compound & space group & case & method & average volume per atom [Å^3/atom] & expt. \\
\hline
Sc2InGaO6 & P-3m1 & +3% uniaxial strain along [11-20] & PET-MAD-S 1.6 (machine-learned potential) & 12 & - \\
trigonal ScLaO$_3$ & P3m1 & at 8 GPa & r²SCAN & 13 & ScLaO3 (Pnma) at ambient pressure: volume = 13.31 Å³/atom (diffraction) \\
orthorhombic CdGaCu & Pmmm & - & PET-OMAD-S (machine-learned potential) & 18 & - \\
monoclinic TeSe$_5$ & C2 & under biaxial strain of +1.2% in the (001) plane & PBE+D3(BJ) & 26 & - \\
Zr2GeO6 & Immm & - & PBEsol & 10 & - \\
cubic Hg$_3$Ca & Pm$\bar{3}$m & - & PBEsol & 24 & - \\
cubic MoPbO$_3$ & - & at 2 GPa & r²SCAN+rVV10 & 13 & - \\
β-quartz SiO$_2$ & - & under biaxial strain of -3.6% in the (11$\bar{2}$0) plane & PBEsol & 13 & unstrained SiO2 (P6222): volume = 13.23 Å³/atom (diffraction) \\
orthorhombic Ta$_2$O$_5$ & Pmmn & under biaxial strain of +1% in the (100) plane & CHGNet 0.3.0+D3(BJ) (machine-learned potential) & 14 & unstrained Ta2O5 (Pmmm): volume = 12.73 Å³/atom (diffraction) \\
AlB2-type NbB2 & P6/mmm & +2.4% biaxial strain in the (0001) plane & PBEsol & 9 & - \\
trigonal HfSi$_2$CGe$_2$ & P3m1 & - & PBEsol & 16 & - \\
hexagonal GaTi$_6$Sb & P$\bar{6}$m2 & at 10 GPa & r²SCAN & 16 & - \\
orthorhombic Ru$_2$WTa & Pmmm & - & LDA & 15 & - \\
Ge2Si & P3m1 & - & GFN1-xTB (tight binding) & 24 & - \\
tetragonal GeSiS$_4$ & I$\bar{4}$ & +1.2% strain applied along the [110] axis & MACE-MPA-0+D3(BJ) (machine-learned potential) & 22 & - \\
BaGdSi4 & Immm & -1% biaxial strain in the (010) plane & PBEsol & 21 & - \\